PBE0@PBE predicts that cubic antiperovskite Ca₃NSb has a theoretical minimum vertical band gap of 1.976 eV.
HSE06 gives ceria (CeO₂) (uniaxial ε_[111] = +2%, ε⊥ = 0) a theoretical minimum vertical band gap of 3.656 eV. In the lab, unstrained CeO2 (fluorite, Fm-3m) shows a smallest direct gap of 3.37 eV (powder, diffuse reflectance).
HSE06@PBE gives ordered ZnS₀.₅Te₀.₅ (space group P-4m2, tetragonal) (under biaxial strain of +3.6% in the (001) plane, other dimensions fixed) a theoretical minimum vertical band gap of 1.728 eV.
PBEsol predicts that GaAl₂P₃ (space group I-4m2, tetragonal) (uniaxial strain ε = -0.8% along [001]) has a theoretical minimum vertical band gap of 1.654 eV.
GW (G₀W₀@PBE) predicts that cubic CaF₂ has a theoretical minimum vertical band gap of 10.90 eV. Experiment gives CaF2 (Fm-3m) a smallest direct gap of 11.7 eV (fluorite, single crystal, Γ15-Γ1 interband transition, above exciton peak, reflection spectra).
HSE06@PBE gives AlBN2 (space group P3m1) a theoretical minimum vertical band gap of 6.545 eV.
PBE gives LiPN₂ (space group I-42d, tetragonal) (uniaxial strain ε = -1% along [100]) a theoretical minimum vertical band gap of 4.658 eV.
GLLB-SC gives Cs2AgSbCl6 double perovskite (space group Fm-3m) (+3.6% biaxial strain in the (111) plane, other dimensions held) a theoretical minimum vertical band gap of 3.369 eV.
r2SCAN gives antifluorite Li₂S (space group Fm-3m, cubic) a theoretical minimum vertical band gap of 5.072 eV.
GW (G₀W₀@PBE) predicts that RbScS2 (space group R-3m) has a theoretical minimum vertical band gap of 4.158 eV.
PBEsol gives antifluorite Li₂Te a theoretical minimum vertical band gap of 3.142 eV.
GW (G₀W₀@PBE) gives ordered Sc₀.₂₅Ga₀.₂₅Al₀.₅N (space group P-42m, tetragonal) a theoretical minimum vertical band gap of 4.610 eV.
GW (G₀W₀@PBE) gives c-BN (uniaxial ε_[001] = +3.6%, ε⊥ = 0) a theoretical minimum vertical band gap of 10.65 eV. Measurements on BN (hexagonal (layered), P63/mmc) find a smallest direct gap of 6.42 eV (film, 300 K, photocurrent excitation spectroscopy).
HSE06 gives MgGeN₂ (space group P3m1, trigonal) (biaxially strained by -0.8% in the (0001) plane) a theoretical minimum vertical band gap of 1.547 eV. In the lab, MgGeN2 (Pna21) shows a band gap of 4.28 eV (film, optical transmittance).
r2SCAN gives B₃N₂P (space group I-4m2, tetragonal) a theoretical minimum vertical band gap of 1.982 eV.
TPSS gives GaBNP (space group P3m1, trigonal) (under biaxial strain of +3.6% in the (0001) plane, other dimensions fixed) a theoretical minimum vertical band gap of 0.251 eV.